Formula  Space group  System  Theory  Remark  Result  experimental value
LiAgTaNbO$_6$  #5  -  DFT (PBE)  -  a-axis lattice constant 5.159 Å; unit-cell edge length b 9.798 Å; unit-cell edge length c 5.373 Å  -
TaTiAl$_8$  #10  $\mathrm{Pb_{Al}}$ (site 1 of 4), 1 out of 32  DFT (PBE)  -  a-axis lattice constant 5.186 Å; unit-cell edge length b 2.960 Å; unit-cell edge length c 11.31 Å; average distance from the dopant site to its 12 nearest neighbors 3.017 Å; volume change per atom 1.948 %  -
Cd$_2$HgTe$_3$  #6  -  DFT (r2SCAN)  -  a-axis lattice constant 8.033 Å; unit-cell edge length b 4.647 Å; unit-cell edge length c 11.37 Å; D$_{calc}$ 6.327 g/cm3; mean nearest-neighbor separation 2.840 Å; conventional unit-cell parameter β 90.05 deg  -
ScAsSe2Te  R3m  P substituting for Te, 1 in 7  PBE+D3(BJ)  -  a-axis lattice constant 3.836 Å; unit-cell edge length c 27.73 Å; average distance from the dopant site to its 3 nearest neighbors 2.423 Å; volume change per atom -1.997 %  -
YAl$_3$O$_6$  #146  -  DFT (PBEsol)  -  a-axis lattice constant 5.035 Å; unit-cell edge length c 13.21 Å  -
rock-salt TaC  #225  -  DFT (PBEsol)  -  a-axis lattice constant 4.440 Å  a = 4.454 Å (NaCl type, powder, 300 K, X-ray diffraction)
C40 CrSi2  P6222  -  DFT (PBE)  -  a-axis lattice constant 4.405 Å; unit-cell edge length c 6.361 Å; D$_{calc}$ 5.042 g/cm3; mean nearest-neighbor separation 2.471 Å; minimum distance between any two atoms 2.470 Å  a = 4.428, c = 6.368 Å (polycrystal, 94% dense, powder XRD), density = 5 g/cm³ (C40, pycnometry)
CdHgSSe  #25  -  DFT (PBEsol)  -  a-axis lattice constant 4.218 Å; unit-cell edge length b 4.233 Å; unit-cell edge length c 5.987 Å  -
CoAuAl3  P3m1  -  DFT (LDA)  -  a-axis lattice constant 4.092 Å; unit-cell edge length c 5.076 Å  -
AgInS2  Pna21  -  DFT (r2SCAN)  -  a-axis lattice constant 7.048 Å; unit-cell edge length b 8.298 Å; unit-cell edge length c 6.744 Å; D$_{calc}$ 4.830 g/cm3; mean nearest-neighbor separation 2.494 Å; minimum distance between any two atoms 2.472 Å  a = 6.997, b = 8.273, c = 6.694 Å (diffraction, on the paper's own axes); AgInS2 (chalcopyrite, I-42d): density = 5 g/cm³ (X-ray)
Hf4C3N  Pm-3m  P substituting for C, 1 in 12  DFT (r2SCAN)  -  a-axis lattice constant 4.645 Å; average distance from the dopant site to its 6 nearest neighbors 2.442 Å; volume change per atom 2.715 %  -
Y$_2$O$_3$  #60  -  DFT (PBEsol)  -  a-axis lattice constant 8.274 Å; unit-cell edge length b 5.730 Å; unit-cell edge length c 5.837 Å; D$_{calc}$ 5.421 g/cm3; mean nearest-neighbor separation 2.223 Å; avg. distance from O to its 4 NNs 2.282 Å  Y2O3 (cubic, Ia-3): density = 5 g/cm³
Al$_4$AsSb$_3$  #38  -  DFT (PBEsol)  -  a-axis lattice constant 4.272 Å; unit-cell edge length b 8.543 Å; unit-cell edge length c 12.06 Å; D$_{calc}$ 4.134 g/cm3; mean nearest-neighbor separation 2.570 Å; avg. distance from Al to its 4 NNs 2.616 Å  -
Hf2SSe2Te  Cm  -  PBE+D3(BJ)  -  a-axis lattice constant 14.09 Å; unit-cell edge length b 3.719 Å; unit-cell edge length c 6.451 Å; D$_{calc}$ 7.447 g/cm3; mean nearest-neighbor separation 2.636 Å; conventional unit-cell parameter β 117.1 deg  -
PdNi  #166  -  DFT (PBEsol)  -  a-axis lattice constant 2.653 Å; unit-cell edge length c 12.51 Å; D$_{calc}$ 10.78 g/cm3; mean nearest-neighbor separation 2.588 Å; minimum distance between any two atoms 2.588 Å  -
Ge$_3$Si$_5$  #8  -  DFT (LDA)  -  a-axis lattice constant 14.40 Å; unit-cell edge length b 3.864 Å; unit-cell edge length c 6.694 Å  -
Ta$_2$Hf$_2$CN$_3$  #187  $\mathrm{Mo_{Hf}}$, 1 out of 8  DFT (r2SCAN)  -  a-axis lattice constant 3.137 Å; unit-cell edge length c 10.64 Å; average distance from the dopant site to its 6 nearest neighbors 2.302 Å; volume change per atom -0.663 %  -
Y$_2$Sc$_3$N$_5$  #12  $\mathrm{O_{N}}$ (next to 3 Sc and 3 Y), 1 out of 15  DFT (PBEsol)  -  a-axis lattice constant 10.84 Å; unit-cell edge length b 3.277 Å; unit-cell edge length c 8.032 Å; average distance from the dopant site to its 6 nearest neighbors 2.358 Å; volume change per atom -0.519 %  -
TaMoS$_3$Te  #156  -  r²SCAN+D3(BJ)  -  a-axis lattice constant 3.336 Å; unit-cell edge length c 12.62 Å  -
MoSiC$_2$  #186  $\mathrm{Nb_{Mo}}$, doped with 25% niobium  DFT (LDA)  -  a-axis lattice constant 3.091 Å; unit-cell edge length c 11.01 Å; average distance from the dopant site to its 4 nearest neighbors 2.048 Å; volume change per atom 1.309 %  -
Ni$_2$GeSi  -  slab model of the (100) surface, slab thickness of about 9 Å  DFT (LDA)  -  a-axis lattice constant 4.475 Å; unit-cell edge length b 4.561 Å; mean nearest-neighbor separation 2.305 Å; separation of the outermost nuclei along the surface normal 7.991 Å  -
NiBi2TiS6  R3  Ge substituting for Bi (site 2 of 2), 1 in 8  DFT (PBEsol)  not the ground state  a-axis lattice constant 6.510 Å; unit-cell edge length c 16.40 Å; average distance from the dopant site to its 6 nearest neighbors 2.578 Å; volume change per atom -1.403 %  -
MgZnO$_2$  #160  $\mathrm{Ni_{Zn}}$, 1 out of 7  DFT (PBE)  -  a-axis lattice constant 3.259 Å; unit-cell edge length c 15.97 Å; average distance from the dopant site to its 4 nearest neighbors 1.998 Å; volume change per atom -0.297 %  -
In$_6$PAs$_5$  #3  -  DFT (LDA)  -  a-axis lattice constant 6.010 Å; unit-cell edge length b 6.019 Å; unit-cell edge length c 9.463 Å  -